Computed values

* Ba$_3$Sr$_3$Sb$_2$N$_2$ in P6$_3$/mmc, (10$\bar{1}$2)-oriented surface: r²SCAN+rVV10 surface formation energy 0.8 J/m2
* Cs$_2$Pd$_3$S$_4$ in Fmmm: HSE06, on the structure from r²SCAN+rVV10 high-frequency dielectric constant (HSE06) 5.61
* Sn$_2$Te$_3$ in R$\bar{3}$m: r²SCAN+rVV10 median-to-maximum ratio of the plasma frequencies along the three principal axes 1, solar absorption efficiency of a flat surface 50 %, luminous transmittance in daylight (10 nm film) 36 %, plasmonic FOM (−Re ε/Im ε) at 1550 nm 0.88, R at 1550 nm 76 %, absolute reflectance anisotropy between polarizations at 1550 nm 10 points
* In4SnS8 in R3m: evGW0 calculated energy band gap 1.8 eV; vs expt.: In4SnS8 (Fd-3m): band gap = 2.0 eV (approximate)
* W3TeO12 in P1: r²SCAN+U electronic dielectric constant 5.23, min. optical phonon freq. 66 1/cm, maximum zone-center phonon frequency with LO-TO splitting 1061 1/cm, maximum principal refractive index n$_{max}$ 2.30, largest principal Born effective charge of W 9.23 e
* tetragonal Pr$_2$NiO$_4$ in I4/mmm: r²SCAN+U (remark: 4f moments left out) magnetization M 0.0 Bohr magnetons per atom
* ZnAl$_2$GeN$_4$ in I$\bar{4}$2m: DD-r²SCANH with spin-orbit coupling smallest vertical gap relative to the band gap E$_g$, both from DD-r2SCANH 0.00 eV
* MgGa$_2$GeN$_4$ in I$\bar{4}$2m, gap: HSE06, wavelength: 532, thickness: 500: r²SCAN with independent particles and HSE06's gap polarization anisotropy of the absorption onset 0.06 eV, abs. coeff. (532 nm) 0.00 per μm, photovoltaic efficiency limit for an absorber thickness of 500 nm 1.3 %, electronic contribution to the relative permittivity at the independent-particle level 4.74, Abbe's number 24.6
* calcium metasilicate in P2$_1$/c: r²SCAN phonon thermal conductivity κ$_{ph}$ in the direction where it is highest, from the Boltzmann equation with r2SCAN at 300 K 2.29 W/mK
* HfTe$_4$ in P4/mcc: r²SCAN+rVV10 formation enthalpy -0.6 eV atom⁻¹
* InAsSe in P-1: r²SCAN+rVV10 cell volume per atom 27 Å³/atom
* SmPtGe$_2$ in Immm: r²SCAN (remark: 4f moments left out) magnetization M 0.0 Bohr magnetons per atom
* Hf$_2$CBi in P6$_3$/mmc: r²SCAN intraband plasma energy at the r2SCAN level 5.71 eV, line resistivity at 8 nm linewidth and 300 K (square cross-section, r2SCAN) 23.4 μΩ cm, resistivity due to phonon scattering at 77 K, calculated with Ziman's formula 3.56 μΩ cm, Drude relaxation time at 300 K (r2SCAN) 8.1 fs, r2SCAN relative temperature coefficient of the electron-phonon resistivity, d(ln ρ)/dT, at 300 K 0.363 % per K, maximum-to-minimum directional resistivity ratio from the r²SCAN functional 2.96
* Co3Ga2Ge in Cmmm, (151) surface: r²SCAN workfunction 4.5 eV
* CsMo$_6$Se$_7$ in R$\bar{3}$, (11$\bar{2}$0)-oriented surface: r²SCAN surface formation energy 0.3 J/m2
* Ho$_2$Ir$_2$Al in Immm: r²SCAN formation enthalpy -1.1 eV atom⁻¹
* Zr2RhAl3 in R-3m, (11-20) surface: r²SCAN surface formation energy 1.9 J/m2
* MgGa$_2$SiN$_4$ in I$\bar{4}$2m: r²SCAN+rVV10 cell volume per atom 11 Å³/atom
* TiTa$_5$C$_6$ in C2/m: r²SCAN modulus of rigidity 230 GPa, elastic modulus (E) 560 GPa; vs expt.: TiTa5C6 (alloy, Fm-3m): Young's modulus = 544 GPa
* BaGd$_2$S$_4$ in Pnma: r²SCAN formation enthalpy -2.4 eV atom⁻¹
* Zr2BN in Cmcm: r²SCAN modulus of rigidity 130 GPa, elastic modulus (E) 322 GPa
* Mg$_2$VN$_3$ in Cmc2$_1$: a calculation of effective masses (r²SCAN on HSE06's structure, without spin-orbit coupling) electron density-of-states effective mass 1.60 m_e, density of states effective mass of holes m$_{dh}$ 3.68 m_e, average effective mass of holes 1.61 m_e, smallest splitting between the lowest and next conduction bands near the conduction band minimum 0.09 eV, lightest principal electron mass 0.75 m_e, maximum directional electron effective mass 3.17 m_e
* Zn5Te4Se in Imm2: Boltzmann equation in r²SCAN+rVV10 wave-like tunneling fraction of the lattice thermal conductivity at 300 K from the Boltzmann transport equation with r2SCAN 1.93 %, κ$_L$,max/κ$_L$,min (r2SCAN+vdW, 300 K) 1.18, lowest directional κ$_L$ at 300 K (r2SCAN+vdW) 10.32 W/mK, mean phonon Γ/ω (r2SCAN+vdW, 300 K) 1.0 %, average lattice thermal conductivity at 300 K from the Boltzmann transport equation with r2SCAN 11.27 W/mK
* SiAsS in P$\bar{1}$: HSE06 with spin-orbit coupling ΔE$_g$ (smallest vertical gap minus band gap, HSE06 with SOC) 0.59 eV, HSE06 band gap reduction due to spin-orbit coupling 0.00 eV